DFT results

BaFe$_2$PAs (#107), under uniaxial strain of +2.4% in the [110] direction | DFT-r2SCAN | average transverse strain: -0.666 %
Ge5Si3 (P3m1), +0.8% uniaxial strain along [1-100] | DFT-PBEsol | average transverse strain: -0.156 %
Cu$_2$ScAlO$_4$ (#164) | SevenNet-0 (machine-learned potential) | cell volume per atom: 11.6 A^3/atom
MnGaGe (#129), biaxially strained by +1% in the (100) plane | RPBE | net spin moment: 0.73 μB per atom [experiment: unstrained MnGaGe (P4/nmm): saturation moment per atom = 0.5533 μB (4.2 K, saturation magnetization)]
cubic SrZrO$_3$ (#221) | PBE0@PBE | calculated energy band gap: 5.88 eV
Hf$_4$Zr$_2$CP$_5$ (#8) | DFT-r2SCAN | DOS within ~0.4 eV of E$_F$: 0.361 states/eV per atom
rock-salt YbTe | DFT-HSE06 (remark: 4f levels left out) | calculated energy band gap: 2.18 eV [experiment: band gap = 2.0 eV]
Nd2Se3 (P-3m1) | SevenNet-0 (machine-learned potential) | lowest ω$_{opt}$(Γ) (< 0 if imaginary): 62.61 cm-1
In$_3$BP$_4$ (#215), at 0.5 GPa | HSE06@PBE | calculated minimum direct band gap: 1.709 eV
SrCa2Fe2O5 (Immm) | PBE+U | net spin moment: 0.00 μB per atom
WSiGe (#153), under uniaxial strain of +1.5% in the [0001] direction | DFT-PBEsol (remark: without LO-TO splitting) | highest optical phonon frequency at Γ: 344 cm-1
hexagonal close-packed Zr | EAM (force field) | cell volume per atom: 23.4 A^3/atom [experiment: volume = 23.28 Å³/atom (diffraction)]
LaNbSe4 (P-4m2), at 3 GPa | DFT-PBEsol | relative volume variation: -3.717 %
Al$_2$NP (#160), under uniaxial strain of -1.5% in the [0001] direction | DFT-PBE | lowest ω$_{opt}$(Γ) (< 0 if imaginary): 149.9 cm-1
cubic perovskite RbMgF3 (Pm-3m) | DFT (LDA) | Poisson's ratio (Hill): 0.243 | aggregate compressional wave velocity V$_P$: 6.092 km/s | S-wave velocity of the polycrystalline material: 3.550 km/s | Θ$_D$ (elastic): 503.5 K
ScAlO$_3$ (#155), R3 site ordering, fraction of unlike pairs = 43% | SevenNet-0 (machine-learned potential) | ΔE vs. R3c order: 37.52 meV atom⁻¹